Calculated properties

Mg3Y4Al (#123) by DFT (r2SCAN) => density of states within about 0.2 eV of the Fermi level 0.865 states/eV per atom
MgHg3S4 (#156) by DFT (PBEsol) => bulk modulus 59 GPa
HfTi2Pt4Bi4 (#121) by DFT (PBEsol) => bulk modulus 116 GPa
Ba3In2As3P (C2) by DFT (LDA) (remark: doubtful: it includes the strain energy of another functional's geometry) => energy of mixing from Ba3In2P4 and Ba3In2As4 in the C2/c structure -6.779 meV/atom
CaSr5As4 (#164) by DFT (PBEsol) => calculated band gap 0.53 eV
LaSeF (lanthanum fluoride selenide) (#166) by TASK => calculated band gap 3.57 eV [experiment: LaSeF (P4/nmm): band gap = 2.3 eV (powder, diffuse reflectance)]
CuAlTe2 (Pm), at 1 GPa by PET-OMAD-S+D3(BJ) (machine-learned potential) (remark: doubtful; without LO-TO splitting) => top optical phonon 364 cm⁻¹
CoCuAl2 (#44) by GAM (remark: doubtful: it relaxed to a cell whose proportions differ from the given one's by over 8%; without LO-TO splitting) => top optical phonon 397 cm⁻¹
Cu2Si (P-62m) by SCAN+rVV10 => energy of formation 0.00 eV per atom
VCu (#65), in the unit cell of VIr by DFT (LDA) => density of states within about 0.2 eV of the Fermi level 1.324 states/eV per atom, mean Fermi velocity 1.910 10⁵ m/s
ScSbO4 (#14) by DFT (LDA) => volume 11.4 Å³ per atom
SnSi2Ge3 (#119), +1% [001] uniaxial strain by DFT (PBEsol) => energy relative to the unstrained cell 0.652 meV/atom, uniaxial stress, positive in tension 0.906 GPa
CdCN2 (cadmium cyanamide) (#122), ε_biax = +1.5% in the (100) plane by PET-OMAD-S+D3(BJ) (machine-learned potential) => volume 15.7 Å³ per atom [experiment: unstrained CdCN2 (R-3m): volume = 13.10 Å³/atom (diffraction)]
HfV4Se10 (#164) by rVV10 => density of states within about 0.4 eV of the Fermi level 0.689 states/eV per atom, spin polarisation near the Fermi level 64.39 %, largest spin moment on one atom 1.200 μB
BaAgSb (P63/mmc) by DFT (PBEsol) => energy of formation -0.79 eV per atom
K2Ba2GaBO6 (#8) by hybrid DFT (HSE06) => volume 17.2 Å³ per atom